DFT results

With DFT (PBEsol), we obtain for α-AlCl4Cu (remark: without LO-TO splitting) a highest zone-center phonon frequency of 500 cm-1.

Calculations on HfMoO5 (C2/m) (-1.6% axial strain in the [100] direction) with DFT (PBE) yield a calculated smallest direct gap of 1.800 eV.

With DFT (PBEsol), we obtain for C3Ta2Ti (P-3m1) (-3.6% [0001] uniaxial strain, lateral dimensions fixed) a density of states within about 0.2 eV of the Fermi level of 0.303 states/eV per atom.

Calculations on AlGa3N4 (Pm) (ε_biax = -0.75% in the (001) plane) with DFT (PBE) yield a mean electron effective mass of 0.20 m_e.

Calculations on GaInN4Y2 (I-4m2) (using the Y2ScInN4 cell parameters) with AM05 yield a calculated smallest direct gap of 0.847 eV.

Calculations on InCu7O4 (P2/m) (-1.5% biaxial strain in the (100) plane) with r2SCAN meta-GGA yield a calculated band gap of 0.42 eV.

With DFT (PBE), we obtain for Ag3Co3Sn2 (R-3m) a formation energy of 0.23 eV/atom.

With CHGNet 0.3.0 (machine-learned potential), we obtain for C11b Ge2Mo (ε_biax = -0.5% in the (001) plane) a volume of 15.4 Å³/atom. In experiments on unstrained Ge2Mo (Pnma), the volume is 15.65 Å³/atom (diffraction).